Task: estimate the r2SCAN+rVV10 result for tetragonal AgZn2GaSe4 (#121).
Answer: density 5.52 g/cm³, energy above competing phases 9 meV/atom and cohesive energy 3.20 eV/atom

Task: estimate the r2SCAN result for the tetragonal Zn2GeSe4(001) surface (#82) (alternate slab termination).
Answer: surface energy 0.63 J/m2

Q: What does r2SCAN+U give for trigonal ZnGa8V7O24 (#164)?
A: The volume is 10.3 Å³/atom.

Task: estimate the r2SCAN result for trigonal Ag8Al7NbO16 (#164).
Answer: bulk modulus 147 GPa

Q: What does HSE06 give for Pb4Zr3TiO12 (Pm)?
A: The volume is 14.1 Å³/atom.

Task: estimate the r2SCAN result for the hexagonal Pt2GaSi2(10-10) surface (#194).
Answer: adsorption energy of whole H2S in r2SCAN -0.41 eV

Task: estimate the r2SCAN result for tetragonal CaTi4N5 (#87).
Answer: shear modulus 175 GPa and Young's modulus 424 GPa

Task: estimate the r2SCAN+U result for orthorhombic BaCrF5 (#19).
Answer: bulk modulus 49 GPa

Q: What does r2SCAN give for cubic IrPS (#198)?
A: The volume is 15.2 Å³/atom.

Q: What does HSE06 with spin-orbit coupling give for cubic KNa2Sb (#225)?
A: The calculated band gap is 1.30 eV.
As measured, it has a band gap of 1.0 eV (cubic, p-type photocathode).

Q: What does r2SCAN give for the Chevrel-phase PbMo6S8(10-11) surface (remark: on (10−11), C next to Mo, H to Mo and S)?
A: The barrier to splitting adsorbed CH4 in r2SCAN is 1.45 eV, the barrier to splitting gaseous CH4 in r2SCAN is 1.231 eV and the transition-state energy for splitting CH4 in r2SCAN is 1.23 eV.

Q: What does r2SCAN give for Ti5Mn7 (P-3m1)?
A: The net magnetic moment is 0.63 μB/atom.

Task: estimate the HSE06+D3 result for monoclinic Cu2CdSnTeSe3 (#8).
Answer: calculated band gap 0.75 eV

Q: What does r2SCAN give for Tm2InTe (R-3m) (remark: 4f moments left out)?
A: The net magnetic moment is 0.00 μB/atom.

Task: estimate the rev-vdW-DF2 result for AlSe (R3m).
Answer: calculated band gap 1.14 eV

Q: What does DD-r2SCANH with spin-orbit coupling give for monoclinic Zn4O(AsO4)2 (#14)?
A: The excess of the least direct gap over the band gap by DD-r2SCANH is 0.00 eV.

Q: What does r2SCAN give for cubic Cu3PSe4 (#215)?
A: The density is 5.44 g/cm³, the energy above competing phases is 35 meV/atom, the cohesive energy is 3.32 eV/atom and the states at Fermi level is 0.25 per eV per atom.

Q: What does r2SCAN give for SrNb8O14 (Pbam)?
A: The volume is 12.3 Å³/atom.
In the lab, SrNb8O14 (Pbam) shows a volume of 12.34 Å³/atom (diffraction).

Task: estimate the PBEsol result for Ta5Au (Cmmm).
Answer: formation energy -0.04 eV/atom

Q: What does the study of doping limits (r2SCAN, against HSE06's band edges) give for trigonal Cs2Mg3SnP4 (#164)?
A: The n-type doping limit below the conduction-band bottom is -0.41 eV and the p-type doping limit above the valence-band top is 0.48 eV.

Task: estimate the HSE06 result for rhombohedral Bi2Se3 (#166).
Answer: calculated least direct gap 0.68 eV and calculated band gap with spin-orbit coupling 0.10 eV
Experiment gives it a band gap of 0.22 eV (rhombohedral tetradymite, 10 K, luminescence) and a band gap of 0.27 eV (tetradymite, 298 K).

Task: estimate the r2SCAN result for tetragonal Dy4As3S (#139) (remark: 4f moments left out).
Answer: net magnetic moment 0.00 μB/atom

Task: estimate the r2SCAN result for PtAl5 (I4/mcm).
Answer: spin polarisation of the current, negative for the minority spin 0.00 %, lowest plasma frequency of any direction 2.90 eV, highest plasma frequency of any direction 5.69 eV, resistivity times mean free path 24.4 10⁻¹⁶ Ω m², resistivity times mean free path, along the best axis 13.3 10⁻¹⁶ Ω m² and resistivity times mean free path, along the worst axis 42.0 10⁻¹⁶ Ω m²

Q: What does r2SCAN give for Ni3AlO6 (P-3m1) (remark: the magnetic order is undecided)?
A: The net magnetic moment is 0.25 μB/atom.